Simulation summary

non-SCC DFTB (tight binding) predicts that beta-cristobalite SiO2 (No. 122) (+3% (100) biaxial strain) has a volume per atom of 15.0 Å³/atom. When unstrained SiO2 (P3121) is measured, the volume is 12.58 Å³/atom (diffraction).